compound, symmetry, system, observed, theory, remark, result
ordered Al₀.₇₅Ga₀.₂₅P₀.₂₅As₀.₅Sb₀.₂₅, P1, -, -, hybrid DFT (HSE06), -, density 3.966 g cm⁻³; mean nearest-neighbor separation 2.446 angstrom; cell parameter a 5.749 angstrom; unit-cell parameter b 5.749 angstrom; length of lattice vector c 7.032 angstrom; mean nearest-neighbour (NN) distance of gallium for a coordination number of 4 2.493 angstrom
lanthanum palladium antimonide (LaPdSb), F4̄3m, -, -, r²SCAN+SOC, -, computed band gap Eg 0.38 eV
ordered Zn₀.₂Cd₀.₈S₀.₂Se₀.₈, Imm2, -, -, DFT-PBEsol, -, electron effective mass 0.07 mₑ
Au2AgZn, P4/mmm, at 3 GPa, -, HISS, -, DOS within ~0.2 eV of EF 0.229 states/eV per atom; mean Fermi velocity ⟨vF⟩ 12.61 10⁵ m/s
potassium mercury oxide (K₆Hg₃O), C2/m, at 1 GPa, -, SevenNet-l3i5 (machine-learned potential), -, lowest optical phonon frequency at Γ (imaginary shown as negative) 14.36 cm⁻¹
Y₆Zn₃AlGa₂ intermetallic, Immm, -, -, DFT-PBEsol, -, DOS within ~0.4 eV of EF 0.642 states/eV per atom
ordered Mg₀.₅Cd₀.₅Se, P4̄m2, -, -, WC, -, computed minimum direct energy gap 1.251 eV
Pt₄Al₇Sn intermetallic, P4̄3m, -, -, DFT (r2SCAN), -, volume 17.7 Å³ per atom
cubic perovskite strontium metasilicate, -, at 10 GPa, SrSiO3 (C2/c) at ambient pressure: static permittivity = 7 (approximate value), SG4, -, static relative permittivity 15.4
WC-type niobium nitride, -, at 7.5 GPa, "NbN (hexagonal epsilon-NbN, P63/mmc) at ambient pressure: Poisson's ratio = 0.272 (ceramic, 300 K, ultrasonic interferometry), longitudinal speed of sound = 8.77 km/s (ceramic, 300 K, ultrasonic interferometry), transverse speed of sound = 4.91 km/s (ceramic, 300 K, ultrasonic interferometry), Debye temperature = 738 K (ceramic, 300 K, from elastic constants, ultrasonic interferometry)", DFT-PBEsol, -, C33 862.1 GPa; C44 251.9 GPa; Poisson's ratio νH in the Hill approximation 0.233; polycrystalline P-wave velocity 9.013 km/s; shear sound speed (polycrystalline) 5.321 km/s; Debye temperature from elastic constants 803.6 K
HgCd₂SeTe₂, Cm, +1.12% shear strain between [001] and [010], -, hybrid DFT (HSE06), -, computed minimum direct energy gap 0.834 eV; E_strain 0.286 meV per atom; shear stress σs 0.247 GPa
SrMg₂Y intermetallic, P4/mmm, -, -, DFT-PBEsol, -, lowest optical phonon frequency at Γ (imaginary shown as negative) 89.26 cm⁻¹; phonon-limited in-plane resistivity ρab at 300 K 54.69 μΩ·cm; phonon contribution to the c-axis resistivity at 300 K 113.0 μΩ·cm; λ 0.497; 300 K electron mean free path 3.026 nm
NaLaVO4, P4/nmm, -1.5% uniaxial strain along [001], -, DFT-PBEsol, not the ground state, volume 12.5 Å³ per atom
Hf5Cr, Cmmm, on the lattice of Ti5Cr, -, DFT-PBEsol, without LO-TO splitting, maximum zone-center phonon frequency (no LO-TO splitting) 262 cm⁻¹
ordered Ge₀.₂₅Si₀.₇₅, R3̄, +0.5% biaxial strain in the (0001) plane, -, DFT (r2SCAN), -, computed band gap Eg 0.00 eV
BaCa3Pd, Pm-3m, -, -, DFT-PBEsol, -, formation energy -0.28 eV per atom
gallium vanadate, C2/m, -, -, AM05, -, volume 11.4 Å³ per atom
BaAuZnIn intermetallic, R3m, -, -, DFT (r2SCAN), -, DOS within ~0.2 eV of EF 0.742 states/eV per atom; mean Fermi velocity ⟨vF⟩ 3.950 10⁵ m/s
chalcostibite copper antimony disulfide, -, +1.5% uniaxial strain along [100], "unstrained CuSbS2 (Pnma): smallest direct gap = 1.45 eV (powder, diffuse reflectance)", hybrid DFT (HSE06), -, computed minimum direct energy gap 1.611 eV
magnesium silver tin selenide (MgAg₂SnSe₄), I4̄, -, -, DFT (r2SCAN), -, computed minimum direct energy gap 0.738 eV
magnesium indium tin sulfide (MgIn₂SnS₄), I4̄2m, -, -, DFT-PBEsol, -, formation energy -0.57 eV per atom
strontium nickel fluoride (SrNiF₆), R3̄m, -, -, LDA (VWN), -, computed band gap Eg 1.27 eV
BaZrF6, Cmme, -, -, r²SCAN+D3(BJ), -, lowest optical phonon frequency at Γ (imaginary shown as negative) -29.53 cm⁻¹; average ε∞ 2.463; polarization-averaged long-wavelength refractive index 1.569
silicon carbide, P6̄m2, -1% uniaxial strain along [0001], unstrained SiC (R3m): volume = 10.35 Å³/atom (diffraction), GFN1-xTB (tight binding), -, volume 15.8 Å³ per atom